Within MACE-MPA-0 (machine-learned potential), monoclinic SnAg₄SrO₄ (C2) is found to have a formation energy of -0.99 eV per atom. monoclinic Al₃Ag (C2/m) (initialized in the C2/m phase) was studied in MACE-MPA-0 (machine-learned potential), where its formation energy equals 0.00 eV per atom. Within PBEsol, cubic NbTiBaNaO₆ (F4̄3m) is found to have a formation energy of -2.92 eV per atom. monoclinic AlGaInAs₃ (Cm) was studied in PBE, where its formation energy equals -0.33 eV per atom. rhombohedral AlGa₂InO₆ (R3) was studied in SevenNet-0 (machine-learned potential), where its formation energy equals -2.05 eV per atom. Within PBE+D3(BJ), monoclinic VInTe₄ (P2₁/m) (FM spin arrangement) is found to have a formation energy of -0.16 eV per atom. Within PET-OMAD-S (machine-learned potential), HfTa2C3 (P2/m) is found to have a formation energy of -0.83 eV per atom. rhombohedral FeNi₃ (R3̄m) was studied in PBE, where its formation energy equals -0.01 eV per atom. Within rVV10, hexagonal BiTeCl (P6₃mc) is found to have a formation energy of -0.68 eV per atom. In the lab, it shows a formation enthalpy of -165 kJ/mol (give or take 0.023, at 298 K, from vapour pressures). Within r2SCAN+D3(BJ), Ga3As2Sb (I-4m2) (remark: doubtful: it includes the strain energy of another functional's geometry) is found to have a formation energy of -0.34 eV per atom. trigonal Y₂Ge₂O₅ (P3̄m1) was studied in r2SCAN (remark: doubtful: it includes the strain energy of another functional's geometry), where its formation energy equals -2.22 eV per atom. orthorhombic CrCuSi₂O₆ (C222) was studied in PBE+U, where its formation energy equals -2.44 eV per atom. Within PBEsol, CSiO4 (I41md) is found to have a formation energy of -1.87 eV per atom. A sheet of TiSnS2Se2 was studied in PET-OMat-S (machine-learned potential), where its formation energy equals -0.72 eV per atom. Within LDA, c-ZrO₂ is found to have a formation energy of -4.01 eV per atom. Experiment gives ZrO2 (phase not stated) a formation enthalpy of -1097.5 kJ/mol (single crystal, 298.15 K, combustion calorimetry). trigonal Pb₃Cd₃Sb₂WO₁₄ (P321) was studied in PBE, where its formation energy equals -1.32 eV per atom.